DFT results

Task: estimate the PBEsol result for B2Al3As4Sb (Imm2) (remark: doubtful: the gap is so narrow that the bands may be crossed or inverted).
Answer: calculated direct gap E_g,dir 0.073 eV

Task: estimate the evGW0@r2SCAN result for orthorhombic Ba1 O8 Sr3 (Pmm2) ([001]–[100] shear strain: +3.38%).
Answer: calculated direct gap E_g,dir 5.815 eV and median optical transition energy E_med 12.91 eV

In the lab, MgTe (F-43m) shows a band gap of 3.5 eV (quoted in the Experimental column of Table 1).
Task: estimate the r2SCAN+D3(BJ) result for rock-salt MgTe.
Answer: calculated direct gap E_g,dir 2.905 eV

Q: What does RS-DDH give for trigonal La1 Si1 Te3 (P-31m)?
A: The calculated direct gap E_g,dir is 1.692 eV.

Task: estimate the TASK result for Cu3AgTiTe4 (I222) (-2.4% biaxial strain in the (001) plane).
Answer: calculated direct gap E_g,dir 1.363 eV

Experiment gives B1 Cu1 S2 (I-42d) an optical gap of 3.61 eV (at an unstated temperature, by diffuse reflectance, on a powder).
Task: estimate the HSE06 result for tetragonal B1 Cu1 S2 (I-42d) (-1.6% biaxial strain parallel to (100)).
Answer: calculated direct gap E_g,dir 2.655 eV, total energy per atom referenced to zero strain 4.419 meV atom⁻¹ and avg. in-plane stress (+ = tension) -3.095 GPa

Task: estimate the HSE06+D3 result for trigonal S1 Se7 Ti1 Zr3 (P3m1) (+2.4% biaxial strain parallel to (0001)).
Answer: calculated direct gap E_g,dir 0.959 eV, total energy per atom referenced to zero strain 12.25 meV atom⁻¹ and avg. in-plane stress (+ = tension) 3.094 GPa

Task: estimate the mBJ result for rhombohedral Al₄C₃ ([1-100]–[11-20] shear strain: +3.6%).
Answer: calculated direct gap E_g,dir 2.611 eV